compound & space group & case & experiment & method & theoretical band gap [eV] \\
\hline
ZrGe2O6 & P-31m, #162 & - & - & HSE06 & 5.33 \\
In3GaAl3As7 & R3m, #160 & - & - & HSE06 & 1.10 \\
SnZnTe2 & P3m1, #156 & - & - & BEEF-vdW & 0.54 \\
CO2 & Pa-3 & at 6 GPa & - & evGW0@PBEsol & 11.10 \\
B-Nb2O5 & - & - & Nb2O5 (phase not stated): band gap 3.49 eV & sX-LDA & 3.91 \\
LaZn2GeC & Cmcm, #63 & - & - & v2-sregTM & 0.00 \\
CdScAlSe2Te2 & C2, #5 & - & - & HSE06 & 1.95 \\
hexagonal FeGe & P6/mmm, #191 & - & band gap 0 eV (hexagonal kagome (CoSn type), metallic, no gap) & HSEsol & 0.00 \\
AuCoCl3 & Cmc2_1, #36 & using the AgCoCl3 cell parameters & - & HSE06+D3(BJ) & 2.81 \\
Sr2Ni2As2N & C2/m & -1% uniaxial strain along [001] & - & HSE06 & 0.00 \\
Ag4Ge & P4/nbm & - & Ag4Ge (phase not stated): band gap 0 eV (a metal, no gap) & PBEsol+SOC & 0.00 \\
Hf2VS4Te2 & Cm & - & - & HSE06+D3(BJ) & 0.00 \\
SrBi2Se6 & P-31m, #162 & - & - & LDA & 0.00 \\
HfSn4Se10 & P-3m1, #164 & (0001) in-plane biaxial strain of +0.75% & - & HSE06@PBE & 1.20 \\
ordered Pd4Te0.5Se0.5 & C2, #5 & (001) in-plane biaxial strain of +2% & - & HSE03 & 0.00 \\
Ta4Nb7 & P-1, #2 & at a pressure of 9 GPa & - & r²SCAN & 0.00 \\
Ti4InPbN2 & P-6m2 & -3.6% biaxial strain in the (0001) plane, other dimensions held & - & r²SCAN & 0.00 \\
BaMgC2N4 & R-3m, #166 & - & - & HSE06 & 3.56 \\
KGaBr6 & P1, #1 & under uniaxial strain of -2% in the [001] direction & - & r2SCANh & 3.16 \\
NbSBr2 & C2, #5 & - & - & rev-vdW-DF2 & 0.71 \\
MoGe3S4Se4 & P3m1, #156 & - & - & rev-vdW-DF2 & 0.00 \\
MgHg2ZnTe4 & I-4, #82 & using the CdHg2ZnTe4 cell parameters & - & vdW-DF-C09 & 0.65 \\
BaSrAl2F10 & Imm2, #44 & - & - & HSE06 & 7.64 \\
Sc2V2AsP3O16 & Cm, #8 & FM spin arrangement & - & HSE06 & 3.37 \\
Ba2Ni4Zn3Ga & P-4m2, #115 & - & - & PBEsol & 0.00 \\
MnAl & Pm-3m, #221 & - & - & r²SCAN & 0.00 \\
Ti3SiB & Cmcm, #63 & at a pressure of 6 GPa & - & HSE06 & 0.00 \\
MgGeSbAs & Ama2, #40 & C2 chemical order, 58% hetero-pairs & - & HSE06 & 0.00 \\
CoNi2Sn8 & P-1 & - & - & LDA & 0.00 \\
MgCdZn2Se2S2 & Cm & - & - & PBEsol & 1.35 \\
PbGeBr4 & C2/m & - & - & r2SCAN+rVV10+SOC & 2.25 \\
CaAt2 & P-3m1, #164 & (0001) in-plane biaxial strain of +3% & - & CAM-B3LYP & 6.30 \\